Simulation summary

Task: estimate the PBEsol+D3 result for rhombohedral ordered CdS₀.₆Te₀.₄ (No. 160) (remark: doubtful: it includes the strain energy of another functional's geometry).
Answer: formation energy -0.47 eV per atom

Q: What does PBE+D3(BJ) give for trigonal Re1 S3 Se1 Ti1 (No. 156) (-1% biaxial strain in the (0001) plane)?
A: The lattice constant a is 3.254 Å, the lattice constant c is 23.45 Å, the density is 6.320 g/cm³, the mean distance to the nearest neighbour is 2.419 Å, the shortest distance from Ti to its first shell of neighbours is 2.392 Å and the longest distance from Ti to its first shell of neighbours is 2.531 Å.

Q: What does DFT-PBE give for a sheet of In6Se5S (remark: doubtful)?
A: The ionization potential is 6.06 eV.

Task: estimate the DFT-r2SCAN result for Fe4PtNi3 (P4/mmm).
Answer: net magnetic moment 1.72 μB per atom

Task: estimate the DFT-PBE result for tetragonal Hg1 P1 Pt5 (No. 123) (+1.2% biaxial strain in the (001) plane).
Answer: density of states within about 0.2 eV of the Fermi level 0.527 states/eV per atom, energy relative to the unstrained cell 4.787 meV/atom and mean in-plane stress, positive in tension 3.528 GPa

Task: estimate the DFT-PBEsol result for rhombohedral C2 N3 Zr5 (No. 166) (+1.2% biaxial strain in the (0001) plane).
Answer: computed band gap 0.00 eV

Task: estimate the DFT-r2SCAN result for cubic N1 Y1 (No. 225) (on the lattice of LuN).
Answer: mean distance to the nearest neighbour 2.375 Å and mean distance from the Y site to its 6 nearest neighbours 2.375 Å

Task: estimate the CHGNet 0.3.0 (machine-learned potential) result for tetragonal Al1 La2 Ni1 O6 (No. 123).
Answer: elastic constant C44 68.14 GPa, Poisson's ratio (Hill average) 0.298, longitudinal speed of sound in a polycrystal 6.061 km/s, transverse speed of sound in a polycrystal 3.253 km/s and elastic Debye temperature 481.3 K

Q: What does PBE+D3(BJ) give for trigonal ordered In₀.₂₅Ga₀.₇₅Te₀.₅Se₀.₅ (No. 156) (at 4 GPa) (remark: doubtful: the gap is so narrow that the bands may be crossed or inverted)?
A: The computed band gap is 0.10 eV.

Q: What does PET-OMat-S (machine-learned potential) give for orthorhombic O1 S1 Ta1 (No. 65) (at 2 GPa)?
A: The volume is 15.4 Å³ per atom.

Task: estimate the LAK result for wurtzite CdS (P63mc).
Answer: bulk modulus 58 GPa
Experiment gives it a bulk modulus of 62 GPa.

Q: What does DFT-PBE give for YVO3 (Pnma) (started as Pnma)?
A: The density of states within about 0.4 eV of the Fermi level is 0.473 states/eV per atom, the spin polarisation near the Fermi level is 99.63 % and the largest spin moment on one atom is 1.735 μB.
In the lab, it shows an ordered moment of 1.72 μB (low-temperature perovskite phase (below 75 K), single crystal, for V, neutron diffraction magnetic refinement).

Task: estimate the DFT-PBE result for monoclinic C1 Na4 O6 Zr1 (No. 5) (-1.5% biaxial strain in the (010) plane).
Answer: volume 14.6 Å³ per atom

Q: What does DFT (LDA) give for tetragonal WO₃ (No. 129)?
A: The volume is 13.6 Å³ per atom.
As measured, it has a volume of 13.83 Å³/atom (diffraction).

Task: estimate the CHGNet 0.3.0 (machine-learned potential) result for BaCaOSe (P4/mmm).
Answer: volume 25.4 Å³ per atom

Task: estimate the DFT (LDA) result for rock-salt TiN (Fm-3m) (+2% uniaxial strain along [001]).
Answer: density of states at the Fermi level 0.399 states/eV per atom, mean Fermi velocity 7.440 10⁵ m/s, energy relative to the unstrained cell 7.083 meV/atom and uniaxial stress, positive in tension 11.68 GPa

Task: estimate the MACE-MPA-0 (machine-learned potential) result for rhombohedral ordered In₀.₄Al₀.₆P₀.₄As₀.₆ (No. 160) (-1% biaxial strain in the (11-20) plane).
Answer: energy relative to the unstrained cell 2.047 meV/atom and mean in-plane stress, positive in tension -1.349 GPa

Task: estimate the DFT-PBEsol result for ScCu3In2O6 (C2/m).
Answer: volume 13.4 Å³ per atom

Q: What does r2SCAN+D3(BJ) give for cubic Bi1 I1 (No. 225) (remark: doubtful: it includes the strain energy of another functional's geometry)?
A: The energy relative to the C2/m structure is 664.5 meV/atom.

Task: estimate the rev-vdW-DF2 result for TiPdTe4 (P-3m1) (on the lattice of HfPdTe4).
Answer: mean distance to the nearest neighbour 2.761 Å and mean distance from the Ti site to its 6 nearest neighbours 2.824 Å

Task: estimate the PW91 result for Ca2AlNbO6 (P4/mmm) (remark: doubtful: it includes the strain energy of another functional's geometry).
Answer: formation energy -2.96 eV per atom

Task: estimate the DFT-PBE result for rock-salt ZrC.
Answer: volume 13.1 Å³ per atom
Measurements on it find a volume of 12.98 Å³/atom (298 K, diffraction).

Task: estimate the PET-OMat-S (machine-learned potential) result for rhombohedral N4 Ta1 Zr3 (No. 166).
Answer: volume 11.8 Å³ per atom

Q: What does GFN1-xTB (tight binding) give for monoclinic Al2 Ga6 N1 P7 (No. 6) (+1.6% biaxial strain in the (100) plane)?
A: The volume is 21.4 Å³ per atom.

Task: estimate the DFT-r2SCAN result for orthorhombic ordered Cd₀.₂₅Zn₀.₇₅O (No. 38).
Answer: volume 13.5 Å³ per atom

Q: What does DFT-PBE give for tetragonal ordered Ba₀.₅Sr₀.₅TiO₃ (No. 123) (+0.75% biaxial strain in the (100) plane) (remark: doubtful)?
A: The hole mass (harmonic mean over directions) is 1.121 m_e.

Task: estimate the DFT-PBE result for trigonal ordered Si₀.₅Ge₀.₂₅Sn₀.₂₅ (No. 156) (-1.5% uniaxial strain along [1-100]).
Answer: density of states within about 0.2 eV of the Fermi level 0.118 states/eV per atom

Q: What does DFT-PBEsol give for trigonal ordered Ta₀.₅Nb₀.₅N (No. 156)?
A: The formation energy is -0.92 eV per atom.

Task: estimate the DFT-r2SCAN result for rhombohedral In1 N4 Sc2 Y1 (No. 160).
Answer: computed smallest direct gap 1.972 eV

Q: What does DFT-PBE give for orthorhombic ordered AlP₀.₇₅Sb₀.₂₅ (No. 38)?
A: The formation energy is -0.45 eV per atom.

Task: estimate the AM05 result for orthorhombic Cl1 Pb1 Sb1 Sn1 (No. 38).
Answer: formation energy -0.27 eV per atom

Task: estimate the DFT-r2SCAN result for tetragonal Ba3 O9 Ta1 Ti2 (No. 123).
Answer: density of states within about 0.4 eV of the Fermi level 0.165 states/eV per atom and largest spin moment on one atom 0.383 μB